Relaxed structures from a DFT study of Co on Hf's site in HfO2 (P42/nmc)

They can include metastable forms and reference structures, such as a clean host or a free molecule. Learned potentials proposed many of the starting structures, and made any amorphous part.

A periodic cell (CoHf19O40, charge +4, atomic moments summing to 1 μB), relaxed in r2SCAN with forces of up to 0.53 eV/Å left:
60
Lattice="3.5764 7.1528 -5.2019 3.5764 7.1528 5.2019 7.1528 -3.5764 -5.2019" pbc="T T T"
O 10.027 3.112 -8.083
O 9.89 5.981 -7.909
O 8.244 1.196 -7.516
O 7.921 4.412 -7.527
Hf 6.102 4.413 -6.532
Hf 9.628 4.341 -6.443
Hf 9.824 7.893 -6.315
O 6.186 6.213 -5.475
O 6.131 2.627 -5.397
O 9.895 2.611 -5.399
O 13.313 9.906 -5.437
O 9.909 6.064 -5.313
O 4.341 4.448 -5.056
O 8.042 0.871 -4.993
O 8.047 4.373 -4.981
O 11.687 7.966 -4.902
O 8.213 7.935 -4.718
Hf 4.41 6.201 -4.083
Hf 7.881 -0.866 -3.951
Hf 11.714 6.068 -4.003
Hf 7.959 2.598 -3.866
Hf 4.415 2.688 -3.936
Hf 8.198 6.105 -3.888
Hf 8.098 9.792 -3.908
Hf 11.66 9.847 -3.885
O 6.256 6.364 -3.005
O 6.181 10.021 -2.896
O 2.658 2.588 -2.816
O 9.717 2.557 -2.82
O 6.186 2.751 -2.827
O 9.899 6.407 -2.752
O 9.836 9.767 -2.844
O 4.426 4.511 -2.475
O 7.883 0.871 -2.352
O 8.059 4.525 -2.378
O 5.443 8.806 -2.422
O 7.952 11.572 -2.422
O 4.51 0.698 -2.173
O 7.954 8.38 -2.017
O 6.234 6.445 -1.535
Hf 2.599 0.85 -1.356
Hf 9.991 8.112 -1.374
Hf 6.242 4.246 -1.347
Hf 2.793 4.396 -1.254
Hf 6.121 11.683 -1.313
Hf 9.77 4.601 -1.225
Co 6.486 8.189 -0.982
O 2.869 2.621 -0.259
O 6.287 9.831 -0.252
O 6.317 2.572 -0.206
O 9.751 6.356 -0.126
O 4.773 7.872 0.132
O 0.858 0.945 0.21
O 4.692 4.511 0.177
O 7.842 4.582 0.232
O 7.633 7.913 0.484
Hf 4.328 6.188 1.368
Hf 8.077 6.196 1.499
O 6.175 6.212 2.27
O 4.345 8 2.788

A periodic cell (CoHf19O40, charge +4, atomic moments summing to 2.9 μB), relaxed in r2SCAN with forces of up to 0.60 eV/Å left:
60
Lattice="3.5764 7.1528 -5.2019 3.5764 7.1528 5.2019 7.1528 -3.5764 -5.2019" pbc="T T T"
O 10.03 3.008 -7.963
O 9.949 5.955 -7.906
O 7.967 4.431 -7.478
Hf 6.102 4.43 -6.566
Hf 9.681 4.395 -6.31
O 6.099 6.193 -5.517
O 6.091 2.651 -5.438
O 13.333 9.912 -5.375
O 9.795 2.575 -5.325
O 9.821 6.23 -5.313
O 7.944 0.918 -4.976
O 8.087 4.448 -4.898
O 7.955 7.987 -4.897
O 11.732 7.987 -4.911
Hf 4.392 6.185 -4.084
Hf 7.919 -0.831 -3.992
Hf 11.693 6.11 -3.961
Hf 8.146 9.819 -3.977
Hf 8.006 2.645 -3.883
Hf 4.438 2.673 -3.911
Hf 8.206 6.259 -3.809
Hf 11.708 9.852 -3.829
O 6.203 6.307 -2.995
O 9.851 9.812 -2.861
O 6.224 9.961 -2.874
O 2.676 2.551 -2.84
O 6.24 2.726 -2.82
O 9.975 6.349 -2.763
O 9.711 2.653 -2.731
O 4.444 4.428 -2.477
O 7.948 0.845 -2.365
O 5.546 8.738 -2.421
O 7.927 11.576 -2.435
O 4.538 0.737 -2.305
O 8.056 4.613 -2.313
O 8.091 8.092 -2.292
O 11.788 8.276 -2.329
O 6.126 6.423 -1.53
Hf 9.982 8.095 -1.368
Hf 2.693 0.887 -1.277
Hf 6.256 4.249 -1.338
Hf 2.792 4.469 -1.289
Hf 9.82 4.553 -1.254
Hf 6.143 11.687 -1.269
Hf 6.263 0.782 -1.224
Co 6.602 8.18 -1.059
O 2.744 2.729 -0.251
O 6.294 9.775 -0.262
O 6.241 2.543 -0.21
O 9.763 6.316 -0.137
O 4.689 4.549 0.168
O 4.423 7.933 0.19
O 7.873 11.575 0.159
O 0.873 0.937 0.29
O 7.822 4.524 0.278
O 7.689 7.868 0.365
Hf 4.313 6.234 1.408
Hf 8.114 6.139 1.497
O 6.2 6.182 2.203
O 4.424 7.963 2.874

A periodic cell (CoHf19O40, charge +7), relaxed in r2SCAN with forces of up to 0.38 eV/Å left:
60
Lattice="3.5764 7.1528 -5.2019 3.5764 7.1528 5.2019 7.1528 -3.5764 -5.2019" pbc="T T T"
O 9.988 2.946 -7.967
O 10.093 5.827 -7.888
O 7.865 4.489 -7.567
Hf 6.119 4.251 -6.384
Hf 9.653 4.388 -6.388
O 6.16 6.182 -5.634
O 13.347 9.901 -5.378
O 6.008 2.48 -5.252
O 9.84 2.625 -5.298
O 9.772 6.179 -5.307
O 8.025 0.917 -5.074
O 7.962 4.35 -5.002
O 11.727 7.964 -5.002
O 7.945 8.043 -4.77
Hf 4.356 6.209 -4.133
Hf 8.053 -0.825 -4.002
Hf 8.192 9.964 -4.038
Hf 7.968 2.584 -3.857
Hf 11.697 6.144 -3.92
Hf 8.147 6.173 -3.939
Hf 11.647 9.778 -3.883
Hf 4.434 2.719 -3.763
Hf 4.758 -1.141 -3.719
O 6.156 6.462 -3.044
O 9.878 6.399 -2.756
O 2.673 2.563 -2.72
O 6.264 2.676 -2.679
O 9.672 2.671 -2.712
O 9.762 9.694 -2.714
O 6.458 10.021 -2.74
O 4.474 4.412 -2.535
O 5.655 8.862 -2.457
O 7.988 0.786 -2.437
O 8.011 4.652 -2.407
O 11.803 8.197 -2.436
O 4.59 0.667 -2.271
O 7.912 8.03 -1.697
O 5.908 6.459 -1.631
Hf 6.295 4.274 -1.318
Hf 2.789 4.505 -1.324
Hf 9.783 4.533 -1.313
Hf 10.029 8.029 -1.342
Hf 6.203 11.683 -1.279
Hf 6.328 0.785 -1.215
Hf 2.718 0.96 -1.192
Co 6.35 8.126 -0.933
O 2.78 2.788 -0.158
O 6.336 9.757 -0.154
O 6.301 2.558 -0.127
O 9.777 6.332 -0.056
O 4.543 7.999 0.008
O 4.713 4.6 0.095
O 7.91 11.554 0.127
O 0.925 0.946 0.22
O 7.905 4.497 0.191
O 7.116 7.557 0.649
Hf 4.234 6.286 1.327
O 6.343 6.684 1.544
O 4.563 4.662 2.699
O 4.399 7.971 2.778

A periodic cell (CoHf19O40, charge +7, atomic moments summing to 3.8 μB), relaxed in r2SCAN with forces of up to 0.44 eV/Å left:
60
Lattice="3.5764 7.1528 -5.2019 3.5764 7.1528 5.2019 7.1528 -3.5764 -5.2019" pbc="T T T"
O 9.992 2.906 -7.95
O 10.115 5.785 -7.906
O 7.893 4.436 -7.572
Hf 6.128 4.254 -6.402
Hf 9.669 4.373 -6.39
O 6.225 6.181 -5.637
O 13.346 9.909 -5.367
O 6.02 2.495 -5.26
O 9.844 2.619 -5.288
O 9.773 6.176 -5.334
O 8.033 0.93 -5.119
O 4.359 4.434 -5.081
O 7.974 4.328 -5.022
O 11.71 7.979 -5.031
O 7.949 8.06 -4.78
Hf 4.364 6.229 -4.122
Hf 8.191 9.99 -4.063
Hf 8.051 -0.825 -4.039
Hf 8.131 6.148 -3.998
Hf 7.962 2.57 -3.865
Hf 11.696 6.178 -3.888
Hf 11.644 9.785 -3.9
Hf 4.444 2.764 -3.781
Hf 4.773 -1.167 -3.678
O 6.19 6.488 -3.095
O 9.826 6.445 -2.769
O 2.704 2.536 -2.711
O 6.269 2.678 -2.684
O 9.656 2.667 -2.692
O 9.755 9.679 -2.722
O 6.559 10.085 -2.71
O 7.988 0.775 -2.473
O 4.485 4.419 -2.545
O 11.81 8.137 -2.479
O 5.63 8.977 -2.536
O 8.016 4.656 -2.427
O 4.616 0.646 -2.297
O 5.87 6.454 -1.686
O 7.866 8.07 -1.451
Hf 10.043 8.032 -1.36
Hf 6.308 4.287 -1.334
Hf 2.794 4.519 -1.333
Hf 9.772 4.539 -1.311
Hf 6.195 11.67 -1.267
Hf 6.345 0.798 -1.225
Hf 2.749 0.956 -1.182
Co 6.248 8.124 -0.901
O 2.785 2.799 -0.156
O 6.315 2.576 -0.141
O 9.776 6.337 -0.059
O 6.319 9.776 -0.079
O 4.533 8 0.016
O 4.724 4.623 0.086
O 0.942 0.939 0.185
O 7.906 4.503 0.185
O 6.99 7.341 0.703
Hf 4.211 6.283 1.367
O 6.303 6.577 1.721
O 4.575 4.691 2.706
O 4.365 8.012 2.747

A periodic cell (CoHf19O40, charge +6, atomic moments summing to 2.7 μB), relaxed in r2SCAN with forces of up to 0.36 eV/Å left:
60
Lattice="3.5764 7.1528 -5.2019 3.5764 7.1528 5.2019 7.1528 -3.5764 -5.2019" pbc="T T T"
O 10.044 2.959 -7.976
O 9.927 5.936 -7.941
O 7.94 4.355 -7.564
Hf 6.071 4.438 -6.576
Hf 9.633 4.365 -6.44
O 6.216 6.219 -5.453
O 6.036 2.638 -5.416
O 13.341 9.962 -5.376
O 9.901 2.645 -5.329
O 9.901 6.109 -5.321
O 7.974 0.979 -5.091
O 8.014 4.367 -5.05
O 11.691 8.007 -4.982
O 8.036 8.002 -4.737
Hf 7.824 -0.754 -4.071
Hf 4.445 6.248 -4.084
Hf 8.164 9.917 -4.05
Hf 4.455 2.78 -3.953
Hf 8.143 6.135 -3.984
Hf 7.996 2.654 -3.88
Hf 11.73 6.186 -3.902
Hf 11.664 9.846 -3.894
O 6.069 9.568 -2.988
O 6.258 6.456 -2.906
O 2.737 2.58 -2.776
O 6.238 2.605 -2.781
O 9.836 6.434 -2.772
O 9.81 9.722 -2.836
O 9.724 2.67 -2.728
O 4.518 4.474 -2.561
O 8.029 4.542 -2.463
O 7.831 11.456 -2.512
O 8.023 0.759 -2.443
O 11.826 8.197 -2.435
O 5.431 8.645 -2.279
O 4.51 0.554 -2.127
O 7.868 8.291 -1.826
O 6.2 6.378 -1.472
Hf 6.281 4.234 -1.358
Hf 10.025 8.118 -1.395
Hf 2.846 4.525 -1.348
Hf 9.746 4.606 -1.303
Hf 6.313 0.747 -1.215
Hf 2.67 0.949 -1.238
Hf 6.153 11.771 -1.248
Co 6.498 8.133 -0.793
O 6.258 2.548 -0.193
O 2.827 2.8 -0.222
O 6.329 9.865 -0.203
O 9.71 6.373 -0.149
O 4.739 4.596 0.104
O 7.929 11.68 0.078
O 7.841 4.543 0.196
O 4.828 7.926 0.176
O 0.921 0.99 0.265
O 7.559 7.9 0.613
Hf 4.33 6.234 1.391
Hf 8.067 6.116 1.534
O 6.141 6.056 2.277
O 4.39 8.054 2.827

A periodic cell (CoHf19O40, charge -4, atomic moments summing to 1.2 μB), relaxed in r2SCAN with forces of up to 0.23 eV/Å left:
60
Lattice="3.5764 7.1528 -5.2019 3.5764 7.1528 5.2019 7.1528 -3.5764 -5.2019" pbc="T T T"
O 9.832 2.362 -8.17
O 8.179 4.519 -7.485
Hf 6.342 4.472 -6.467
Hf 9.886 4.526 -6.378
O 6.521 2.659 -5.62
O 9.555 2.698 -5.61
O 9.799 6.322 -5.485
O 13.44 9.737 -5.499
O 6.27 6.3 -5.405
O 8.147 8.105 -5.069
O 8.089 0.798 -4.824
O 4.672 4.403 -4.834
O 7.985 4.556 -4.823
O 11.418 8.072 -4.847
Hf 8.091 -1.064 -3.92
Hf 8.039 2.678 -3.896
Hf 11.577 6.237 -3.898
Hf 4.519 6.278 -3.898
Hf 7.998 6.419 -3.923
Hf 8.002 9.804 -3.917
Hf 11.623 9.833 -3.875
Hf 4.32 2.66 -3.814
O 6.2 2.502 -3.009
O 9.878 2.849 -2.999
O 9.83 10.177 -2.983
O 6.327 -0.69 -2.878
O 9.756 6.051 -2.871
O 6.274 6.041 -2.797
O 6.246 10.055 -2.806
O 2.575 2.696 -2.738
Co 6.262 8.048 -2.607
O 4.256 7.958 -2.471
O 8.271 8.143 -2.486
O 4.393 0.935 -2.336
O 11.485 8.001 -2.282
O 8.123 1.144 -2.181
O 7.958 4.212 -2.184
O 4.454 4.312 -2.189
O 8.059 11.8 -2.183
Hf 6.268 0.996 -1.37
Hf 9.811 4.358 -1.366
Hf 2.595 4.465 -1.263
Hf 2.677 0.888 -1.245
Hf 6.228 4.583 -1.209
Hf 9.779 7.977 -1.174
Hf 6.286 11.515 -1.221
O 6.18 2.774 -0.311
O 9.849 6.181 -0.28
O 2.658 2.634 -0.209
O 6.291 6.152 -0.001
O 6.201 9.953 -0.006
O 0.775 0.82 0.144
O 8.2 4.444 0.345
O 8.258 8.076 0.345
O 4.25 4.538 0.369
O 4.239 8.014 0.356
Hf 8.082 6.282 1.303
Hf 4.609 6.277 1.394
O 6.357 6.245 2.469
O 4.534 8.002 2.874

A periodic cell (CoHf19O40, charge +3, atomic moments summing to 1.9 μB), relaxed in r2SCAN with forces of up to 0.46 eV/Å left:
60
Lattice="3.5764 7.1528 -5.2019 3.5764 7.1528 5.2019 7.1528 -3.5764 -5.2019" pbc="T T T"
O 9.936 2.771 -8.041
O 7.931 4.316 -7.57
Hf 6.168 4.426 -6.54
Hf 9.727 4.402 -6.531
O 6.21 2.679 -5.456
O 6.197 6.217 -5.531
O 9.921 2.645 -5.417
O 9.939 6.154 -5.402
O 13.374 9.874 -5.399
O 8.027 0.889 -4.958
O 4.371 4.408 -5.012
O 8.101 4.391 -5.025
O 8.102 7.965 -4.93
O 11.603 8.102 -4.928
Hf 8.253 9.859 -4.157
Hf 8.1 6.136 -3.996
Hf 7.93 -0.89 -3.891
Hf 8.162 2.672 -3.898
Hf 4.579 6.17 -3.901
Hf 11.681 9.876 -3.876
Hf 4.606 2.649 -3.85
Hf 11.625 6.33 -3.817
O 6.371 6.026 -2.979
O 6.509 9.31 -3.015
O 6.407 2.598 -2.865
O 2.766 2.675 -2.904
O 9.789 9.564 -2.872
O 6.213 -1.076 -2.823
O 9.903 2.59 -2.787
O 9.682 6.627 -2.788
O 8.002 11.454 -2.464
O 8.165 0.632 -2.369
O 4.56 4.419 -2.429
O 8.216 4.44 -2.397
O 4.541 0.851 -2.338
O 11.78 8.065 -2.331
O 7.088 8.409 -2.147
O 4.601 8 -1.95
Hf 6.383 4.546 -1.4
Hf 6.352 0.804 -1.258
Hf 2.709 0.916 -1.312
Hf 2.842 4.444 -1.34
Hf 10.068 8.078 -1.269
Hf 9.841 4.512 -1.166
Hf 6.29 11.714 -1.239
Co 5.94 8.116 -0.777
O 5.935 9.844 -0.36
O 6.278 2.663 -0.328
O 6.245 6.314 -0.347
O 2.775 2.704 -0.244
O 9.842 6.318 -0.149
O 4.603 4.481 0.11
O 7.987 4.519 0.241
O 7.849 8.101 0.236
O 0.903 0.875 0.457
O 4.669 8.012 0.568
Hf 4.467 6.125 1.27
Hf 7.968 6.333 1.271
O 6.205 6.271 2.335
O 4.412 8.334 3.053

A periodic cell (CoHf19O40, charge +3, atomic moments summing to 1.9 μB), relaxed in r2SCAN with forces of up to 0.57 eV/Å left:
60
Lattice="3.5764 7.1528 -5.2019 3.5764 7.1528 5.2019 7.1528 -3.5764 -5.2019" pbc="T T T"
O 9.9 2.761 -8.124
O 7.927 4.398 -7.609
Hf 6.125 4.421 -6.582
Hf 9.785 4.47 -6.474
O 9.598 6.354 -5.591
O 9.841 2.591 -5.509
O 6.177 2.7 -5.495
O 6.265 6.142 -5.453
O 13.291 9.963 -5.479
O 7.995 0.893 -4.982
O 8.094 4.377 -5.033
O 4.303 4.476 -5
O 11.655 8.047 -5.007
O 11.074 4.594 -4.776
O 7.911 8.064 -4.834
Hf 8.102 6.165 -4.073
Hf 8.15 9.942 -4.093
Hf 8.011 -0.926 -3.952
Hf 8.125 2.658 -3.968
Hf 4.623 2.752 -3.89
Hf 4.556 6.29 -3.889
Hf 11.649 6.291 -3.888
Hf 11.629 9.861 -3.944
O 2.779 2.743 -3.007
O 6.425 9.277 -2.993
O 6.253 -1.08 -2.911
O 6.375 2.448 -2.947
O 9.763 6.526 -2.891
O 9.782 9.594 -2.912
O 9.832 2.645 -2.823
O 6.388 6.517 -2.801
O 4.678 4.494 -2.464
O 8.172 0.615 -2.398
O 8.03 4.548 -2.438
O 11.778 8.098 -2.414
O 7.919 11.382 -2.416
O 4.474 0.825 -2.343
O 4.489 8.051 -2.257
Co 6.161 8.142 -1.602
Hf 6.352 0.946 -1.375
Hf 2.849 4.491 -1.444
Hf 9.801 4.53 -1.385
Hf 10.104 8.036 -1.296
Hf 2.695 0.886 -1.224
Hf 6.325 4.807 -1.224
Hf 6.24 11.716 -1.246
O 7.944 7.975 -1.129
O 6.012 9.601 -0.494
O 6.263 2.727 -0.34
O 2.769 2.784 -0.331
O 9.999 6.212 -0.29
O 5.955 6.655 -0.35
O 4.628 4.598 0.162
O 7.876 4.627 0.219
O 1.066 0.859 0.281
O 8.073 7.998 0.33
Hf 4.398 6.406 1.196
Hf 7.985 6.202 1.504
O 6.125 6.214 2.352
O 4.478 8.191 2.893

A periodic cell (CoHf19O40, charge +3, atomic moments summing to 3.8 μB), relaxed in r2SCAN with forces of up to 0.46 eV/Å left:
60
Lattice="3.5764 7.1528 -5.2019 3.5764 7.1528 5.2019 7.1528 -3.5764 -5.2019" pbc="T T T"
O 9.903 2.735 -8.014
O 7.957 4.335 -7.57
Hf 6.169 4.432 -6.581
Hf 9.752 4.432 -6.517
O 6.27 6.201 -5.601
O 6.384 2.764 -5.457
O 9.856 2.628 -5.38
O 9.935 6.223 -5.402
O 13.428 9.876 -5.361
O 4.399 4.395 -5.002
O 8.186 4.467 -5.009
O 7.979 0.861 -4.877
O 8.078 8.023 -4.891
O 11.674 8.092 -4.89
Hf 8.054 2.727 -3.961
Hf 8.072 6.188 -3.988
Hf 4.514 2.624 -3.853
Hf 4.527 6.188 -3.927
Hf 7.938 -0.966 -3.837
Hf 11.587 6.34 -3.813
Hf 11.645 9.876 -3.841
O 6.307 5.991 -3.018
O 2.693 2.57 -2.854
O 6.574 9.399 -2.943
O 6.174 -1.054 -2.821
O 6.348 2.616 -2.842
O 9.685 6.597 -2.767
O 9.761 9.607 -2.845
O 9.738 2.533 -2.732
O 7.965 11.532 -2.454
O 4.498 4.378 -2.407
O 8.158 4.462 -2.412
O 8.133 0.503 -2.27
O 4.498 0.845 -2.301
O 11.745 8.03 -2.298
O 4.503 8.09 -2.195
O 7.055 8.364 -2.184
Hf 6.335 4.514 -1.427
Hf 6.302 0.815 -1.285
Hf 2.668 0.945 -1.275
Hf 2.79 4.499 -1.327
Hf 9.787 4.445 -1.23
Hf 6.238 11.662 -1.171
Hf 10.015 8.037 -1.137
Co 5.823 8.066 -0.888
O 6.494 6.487 -0.487
O 6.287 2.661 -0.313
O 2.843 2.786 -0.215
O 9.981 6.162 -0.171
O 6.135 9.758 -0.223
O 4.75 4.655 0.142
O 7.966 4.505 0.227
O 8.356 8.064 0.281
O 1.1 0.86 0.358
O 4.503 7.994 0.377
Hf 4.689 2.803 1.021
Hf 8.019 6.317 1.273
Hf 4.328 6.209 1.431
O 6.208 6.268 2.204
O 4.36 8.079 2.915

A periodic cell (CoHf19O40, charge +2, atomic moments summing to 1 μB), relaxed in r2SCAN with forces of up to 0.32 eV/Å left:
60
Lattice="3.5764 7.1528 -5.2019 3.5764 7.1528 5.2019 7.1528 -3.5764 -5.2019" pbc="T T T"
O 9.943 5.912 -8.076
O 9.874 2.87 -7.995
O 7.877 4.435 -7.577
Hf 6.16 4.527 -6.478
Hf 9.614 4.511 -6.528
O 6.244 2.732 -5.508
O 6.206 6.317 -5.541
O 13.439 9.788 -5.484
O 9.938 2.826 -5.361
O 9.987 6.194 -5.405
O 8.068 1.034 -5.028
O 4.465 4.486 -5.048
O 8.03 4.543 -4.984
O 11.732 8.002 -4.988
O 8.06 8.053 -4.854
Hf 8.008 -0.75 -4.034
Hf 4.439 2.763 -3.982
Hf 4.387 6.204 -4.028
Hf 7.992 9.894 -3.979
Hf 7.964 2.765 -3.889
Hf 11.602 9.809 -3.927
Hf 7.899 6.286 -3.829
Hf 11.511 6.345 -3.807
O 6.202 10.091 -3.069
O 6.107 6.02 -2.973
O 6.201 2.811 -2.901
O 9.729 6.467 -2.857
O 9.759 9.621 -2.935
O 9.736 2.556 -2.836
O 7.878 0.872 -2.403
O 4.291 4.378 -2.436
O 11.718 8.011 -2.408
O 8.063 11.663 -2.447
O 4.576 0.699 -2.272
O 8.067 4.49 -2.349
O 7.811 7.984 -2.147
Hf 2.681 0.92 -1.452
Hf 6.154 4.493 -1.449
Hf 9.778 8.086 -1.353
Hf 6.166 11.55 -1.437
Hf 6.261 0.875 -1.177
Hf 9.76 4.457 -1.197
Hf 2.674 4.634 -1.234
O 4.731 7.988 -1.231
Co 6.624 7.996 -0.78
O 6.579 9.782 -0.478
O 2.691 2.732 -0.445
O 6.617 6.222 -0.369
O 6.336 2.706 -0.294
O 9.904 6.304 -0.284
O 4.532 4.537 0.157
O 4.893 8.032 0.237
O 8.207 4.419 0.318
O 8.162 8.031 0.31
O 0.899 0.924 0.422
Hf 8.066 6.186 1.319
Hf 4.358 6.187 1.402
O 6.241 9.519 2.112
O 6.22 6.353 2.238
O 4.321 8.04 2.816

A periodic cell (CoHf19O40, charge -3, atomic moments summing to 2 μB), relaxed in r2SCAN with forces of up to 0.14 eV/Å left:
60
Lattice="3.5764 7.1528 -5.2019 3.5764 7.1528 5.2019 7.1528 -3.5764 -5.2019" pbc="T T T"
O 9.819 2.539 -8.057
O 8.168 4.583 -7.446
Hf 6.369 4.467 -6.431
Hf 9.9 4.483 -6.422
O 6.519 2.64 -5.569
O 9.691 2.709 -5.495
O 6.419 6.296 -5.488
O 9.774 6.3 -5.523
O 13.524 9.674 -5.45
O 8.09 8.157 -5.012
O 4.763 4.418 -4.882
O 8.156 0.854 -4.806
O 8.048 4.513 -4.791
O 11.364 8.08 -4.828
Hf 8.073 6.401 -3.951
Hf 8.098 -1.004 -3.938
Hf 4.336 2.642 -3.888
Hf 8.053 2.684 -3.854
Hf 4.443 6.184 -3.886
Hf 11.609 6.285 -3.897
Hf 11.651 9.832 -3.884
Hf 8.092 9.853 -3.864
O 6.346 -0.663 -2.921
O 6.197 2.658 -2.935
O 9.902 2.685 -2.913
O 9.806 6.022 -2.904
O 6.3 6.077 -2.943
O 6.283 10.039 -2.926
O 9.905 10.065 -2.91
O 2.596 2.576 -2.811
O 4.345 8.083 -2.461
O 8.238 8.084 -2.528
O 4.452 0.933 -2.348
O 4.354 4.352 -2.333
O 11.552 7.972 -2.275
O 8.144 11.691 -2.282
O 8.082 1.106 -2.188
O 8.026 4.226 -2.149
Hf 6.157 4.48 -1.404
Hf 6.327 11.537 -1.382
Hf 2.689 0.884 -1.313
Hf 6.262 0.979 -1.323
Hf 9.845 4.367 -1.289
Co 5.693 7.351 -1.284
Hf 9.761 8.004 -1.25
Hf 2.592 4.476 -1.2
O 2.616 2.634 -0.272
O 6.255 2.808 -0.278
O 9.999 6.21 -0.335
O 6.438 6.014 -0.103
O 6.248 10.051 -0.064
O 0.949 0.78 0.257
O 4.321 4.497 0.288
O 8.261 8.051 0.3
O 8.438 4.437 0.431
O 4.365 8.055 0.351
Hf 4.563 6.256 1.347
Hf 8.117 6.267 1.321
O 6.34 6.283 2.361
O 4.501 7.909 2.915

A periodic cell (CoHf19O40, charge -3, atomic moments summing to 2 μB), relaxed in r2SCAN with forces of up to 0.15 eV/Å left:
60
Lattice="3.5764 7.1528 -5.2019 3.5764 7.1528 5.2019 7.1528 -3.5764 -5.2019" pbc="T T T"
O 9.78 2.553 -8.084
O 8.114 4.575 -7.455
Hf 9.945 4.478 -6.532
Hf 6.335 4.471 -6.402
O 6.521 2.629 -5.563
O 9.876 6.252 -5.553
O 9.752 2.73 -5.528
O 6.352 6.33 -5.462
O 13.503 9.713 -5.484
O 4.718 4.422 -4.875
O 8.163 8.094 -4.935
O 8.218 0.856 -4.795
O 7.974 4.523 -4.796
O 11.389 8.073 -4.828
Hf 8.037 -1.021 -3.953
Hf 8.009 2.678 -3.87
Hf 4.417 6.245 -3.887
Hf 11.545 6.246 -3.925
Hf 7.948 6.349 -3.873
Hf 11.583 9.829 -3.877
Hf 4.309 2.689 -3.844
Hf 7.991 9.832 -3.847
O 6.299 -0.684 -2.927
O 6.167 2.7 -2.935
O 9.875 2.713 -2.928
O 6.198 6.024 -2.918
O 9.755 6.174 -2.919
O 9.826 9.951 -2.887
O 6.197 10.081 -2.926
O 2.554 2.68 -2.802
O 4.352 8.026 -2.554
O 8.019 8.088 -2.417
O 4.413 0.952 -2.314
O 4.329 4.384 -2.299
O 11.524 8.024 -2.267
O 8.109 11.665 -2.282
O 8.027 1.169 -2.19
O 8.022 4.326 -2.181
Hf 2.617 0.883 -1.353
Hf 6.145 4.492 -1.404
Hf 6.28 11.581 -1.4
Hf 6.238 0.957 -1.283
Hf 9.823 4.392 -1.285
Hf 9.696 8.034 -1.337
Hf 2.551 4.461 -1.21
Co 6.383 8.043 -0.474
O 9.991 6.253 -0.367
O 2.674 2.591 -0.252
O 6.28 2.805 -0.278
O 6.377 6.007 -0.124
O 6.217 10.061 -0.12
O 0.894 0.807 0.166
O 4.309 4.476 0.3
O 4.415 8.012 0.255
O 8.29 8.068 0.323
O 8.424 4.453 0.432
Hf 4.518 6.239 1.31
Hf 8.034 6.255 1.329
O 6.273 6.265 2.388
O 4.45 8.021 2.823

A periodic cell (CoHf19O40, charge +5, atomic moments summing to 3.6 μB), relaxed in r2SCAN with forces of up to 0.21 eV/Å left:
60
Lattice="3.5764 7.1528 -5.2019 3.5764 7.1528 5.2019 7.1528 -3.5764 -5.2019" pbc="T T T"
O 9.946 2.83 -8.016
O 9.855 6.043 -7.992
O 7.914 4.394 -7.635
Hf 6.126 4.416 -6.554
Hf 9.688 4.392 -6.555
O 6.037 2.631 -5.513
O 6.202 6.216 -5.549
O 9.976 2.681 -5.361
O 9.982 6.096 -5.369
O 13.393 9.912 -5.372
O 8.039 0.978 -5.066
O 8.032 4.347 -5.1
O 4.357 4.441 -5.048
O 8.112 7.954 -4.957
O 11.639 8.094 -4.978
Hf 7.914 -0.797 -4.008
Hf 8.075 6.107 -4.037
Hf 4.547 2.695 -3.877
Hf 8.157 2.684 -3.884
Hf 4.577 6.188 -3.941
Hf 11.702 9.888 -3.925
Hf 11.618 6.362 -3.77
O 6.358 6.03 -2.997
O 6.374 2.676 -2.91
O 6.655 9.185 -2.918
O 9.813 9.612 -2.906
O 2.763 2.657 -2.811
O 9.667 6.633 -2.81
O 9.857 2.612 -2.717
O 4.519 4.432 -2.475
O 8.221 4.461 -2.471
O 7.938 11.434 -2.515
O 8.163 0.643 -2.436
O 11.8 8.095 -2.402
O 4.564 0.797 -2.344
O 7.178 8.34 -2.069
O 4.705 7.961 -1.798
Hf 6.369 4.448 -1.501
Hf 10.067 8.101 -1.353
Hf 6.352 0.727 -1.265
Hf 2.712 0.937 -1.292
Hf 2.832 4.475 -1.342
Hf 9.791 4.536 -1.177
Hf 6.238 11.727 -1.197
Co 5.968 8.04 -0.588
O 6.296 2.621 -0.376
O 6.306 6.302 -0.415
O 5.993 9.825 -0.288
O 2.783 2.769 -0.159
O 9.816 6.374 -0.13
O 4.699 4.535 0.062
O 7.98 4.521 0.181
O 7.64 8.053 0.35
O 0.967 0.923 0.486
O 4.78 7.987 0.727
Hf 4.718 2.715 0.975
Hf 4.38 6.061 1.363
Hf 7.991 6.241 1.371
O 6.165 6.245 2.324
O 4.392 8.364 3.097
